First-principles data

We ran HSE06+D3(BJ) on HfSnPt2S8 in P2/m and found that its calculated band gap is 1.57 eV.
When CrNi8 in I4/mmm is calculated with DFT-r2SCAN, the net spin moment is 0.80 μB/atom. When CrNi8 (alloy, Fm-3m) is measured, the saturation moment per atom is 0.0415 μB (5 K, SQUID magnetometry).
We ran DFT (LDA) on Hf3Zr3PtPd in R3 (remark: doubtful: it includes the strain energy of another functional's geometry) and found that its formation enthalpy is -0.44 eV per atom.
When quadruple perovskite YCr4Cu3O12 is calculated with optB88-vdW (remark: doubtful: it includes the strain energy of another functional's geometry), the formation enthalpy is -2.01 eV per atom.
We ran LAK on Zr5Se4 in I4/m and found that its mean density of states in a window of roughly ±0.2 eV centred on EF is 0.621 states/eV per atom.
We ran PET-OMat-S (machine-learned potential) on CaMgMnGa2 in P4/mmm (remark: without LO-TO splitting) and found that its maximum zone-center phonon frequency (no LO-TO splitting) is 429 cm⁻¹.
We ran DFT-PBEsol on VIrCoGe in P4mm and found that its calculated band gap is 0.00 eV.
We ran rev-vdW-DF2 on PbBiSbTe4 in P2_1/m and found that its formation enthalpy is -0.23 eV per atom.
When ZrMoSn2S8 in C2/m is calculated with PET-OMAD-S (machine-learned potential), the formation enthalpy is -0.69 eV per atom.
When Mn4GaGe3 in R3 (+2.4% biaxial strain in the (10-10) plane) is calculated with PBEsol+DMFT, the maximum long-time d-shell magnetic moment in the paramagnetic phase is 1.714 μ_B, the largest unscreened (instantaneous) d-shell local moment is 2.521 μ_B and the quasiparticle mass enhancement is 3.620.
When Hf4NbN4 in I4/m is calculated with MACE-MPA-0 (machine-learned potential) (remark: without LO-TO splitting), the maximum zone-center phonon frequency (no LO-TO splitting) is 511 cm⁻¹.
We ran DFT-r2SCAN on Nb2PtCo3 in R-3m (+1% [1-100] uniaxial strain) and found that its mean transverse strain ε_trans is -0.294 %.
When Hf2ZrCrN4 in Pmmm is calculated with DFT-r2SCAN, the density is 10.31 g/cm3, the ⟨dNN⟩ is 2.201 Å, the a-axis length is 3.157 Å, the lattice parameter b is 4.506 Å, the cell parameter along the c axis is 6.298 Å and the average distance from the Cr site to its 6 nearest neighbors is 2.186 Å.
We ran DFT-PBEsol on TaWN2 in P-6m2 (-1.2% equibiaxial strain in (0001)) and found that its calculated band gap is 0.00 eV.
We ran Stillinger-Weber (force field) on Cd8SeTe7 in Pmm2 and found that its min. optical phonon freq. at Γ (imag. as negative) is 49.91 cm⁻¹.
When lanthanum zirconium oxide pyrochlore (-1% equibiaxial strain in (001)) is calculated with DFT-r2SCAN, the electron effective mass m* is 1.07 m_e.
We ran DFT-HSE06 on barium metaniobate in Pmma ((010) biaxial strain, ε∥ = +1.6%, ε⊥ = 0) and found that its calculated band gap is 3.17 eV. Measurements on unstrained BaNb2O6 (C2221) find a band gap of 3.77 eV (powder, diffuse reflectance).
When an isolated sheet of americium(III) oxybromide is calculated with rev-vdW-DF2+U+SOC, the E_vac − E_CBM is 4.27 eV.
We ran rVV10 on bromoform (CHBr3) in P6_3 (at p = 3 GPa) (remark: without LO-TO splitting) and found that its maximum zone-center phonon frequency (no LO-TO splitting) is 3084 cm⁻¹.
When ordered In0.4Ga0.6N in Cm is calculated with PET-OMat-S (machine-learned potential) (remark: without LO-TO splitting), the maximum zone-center phonon frequency (no LO-TO splitting) is 628 cm⁻¹.
When CuBiO2 in P6_3/mmc is calculated with DFT-HSE06, the calculated band gap is 1.54 eV.
We ran OFR2 on Nb6FeAl2 in P-62m and found that its mean density of states in a window of roughly ±0.2 eV centred on EF is 0.697 states/eV per atom.
We ran r2SCAN+rVV10 on ordered Mg0.75Cd0.25O in Pmmm and found that its calculated direct gap Eg,dir is 3.394 eV.
When La4In5O13 in Pbam is calculated with DFT-r2SCAN, the Debye temperature (elastic) is 388.1 K.